Calculated properties

sulvanite-type TaCu3Se4
functional: HSE06
calculated band gap: 2.4 eV
experiment: band gap 2.43 eV (powder, optical absorption)

silver magnesium aluminum selenide AgMg2AlSe4 (I-42m)
functional: the RPA on formation and cohesion (on r2SCAN's orbitals)
cohesive energy by the RPA: 3.43 eV per atom
formation energy by the RPA: -1.155 eV per atom

W2TeS3 (P3m1)
functional: r2SCAN+rVV10
energy of formation: -0.6 eV/atom

calcium praseodymium nickel oxide CaPrNi2O6 (Pmn21), (010) facet
functional: r2SCAN
surface energy: 1.3 J/m2

LiZnSb (F-43m)
functional: the RPA on a second structure type (on r2SCAN's orbitals)
relative energy of the ZrBeSi-type form by the RPA: 104 meV per atom
absolute RPA energy difference from the ZrBeSi-type form: 104 meV per atom

Sr7HfB6O18 (R-3)
functional: r2SCAN
energy of formation: -3.1 eV/atom

reidite (ZrSiO4) (I41/a)
functional: the RPA on formation and cohesion (on r2SCAN's orbitals)
cohesive energy by the RPA: 6.72 eV per atom

BeLi2SiO4 (Pc)
functional: diffusion Monte Carlo on cohesion (with LDA's fixed nodes, against r2SCAN)
correction by diffusion Monte Carlo to the cohesive energy: -0.01 eV per atom

calcium scandium fluoride CaSc2F8 (I-42m)
functional: diffusion Monte Carlo on cohesion (with LDA's fixed nodes, against r2SCAN)
correction by diffusion Monte Carlo to the cohesive energy: 0.02 eV per atom

lutetium manganese silicide LuMnSi (Pnma)
functional: r2SCAN
largest atomic moment: 3.49 μB
magnetisation: 0.00 T
size of the spin polarisation at Fermi level: 0.00 %
lead of parallel spins over the best other order: -123 meV per magnetic atom
experiment: ordered moment 2.18 μB (for Mn, 2 K, neutron diffraction)

CdAg2GeTe4 (I-4)
functional: r2SCAN
net moment: 0.0 μB/atom

gamma-Co2SiO4
functional: HSE06
calculated band gap: 3.6 eV

iron cobalt silicide Fe2Co3Si (Cmmm)
functional: r2SCAN
density: 7.85 g/cm³
energy above competing phases: 43 meV/atom
cohesive energy: 5.00 eV/atom
states at Fermi level: 0.29 per eV per atom

Li3BP2O8 (P-1)
functional: HSE06
calculated band gap: 8.3 eV

barium iron oxide Ba3Fe2O6 (I4/mmm)
functional: r2SCANh
volume: 16 Å³/atom

sodium lithium zinc telluride NaLiZnTe2 (P2/m)
functional: r2SCAN+rVV10
calculated band gap: 1.9 eV

Co8H (P-3m1)
functional: r2SCAN
net moment: 1.6 μB/atom

GaHgSbTe (R3m)
functional: HSE06
calculated least direct gap: 0.23 eV

zirconium cobalt silicide Zr4Co4Si7 (I4/mmm), (321) facet, without spin polarization
functional: r2SCAN
work function: 4.2 eV

Bi2GeS4 (R-3m)
functional: rev-vdW-DF2
density: 6.02 g/cm³
energy above competing phases: 33 meV/atom

SbAsTe3 (C2/m)
functional: the RPA on formation and cohesion (on r2SCAN's orbitals)
cohesive energy by the RPA: 2.48 eV per atom
formation energy by the RPA: -0.04 eV per atom

V3SiN (Cmcm)
functional: r2SCAN
density: 5.76 g/cm³
energy above competing phases: 31 meV/atom
cohesive energy: 5.60 eV/atom
states at Fermi level: 0.54 per eV per atom

nickel oxide Ni5O6 (C2/m)
functional: r2SCANh
net moment: 0.0 μB/atom

YIrSi (Pnma)
functional: r2SCAN
volume: 18 Å³/atom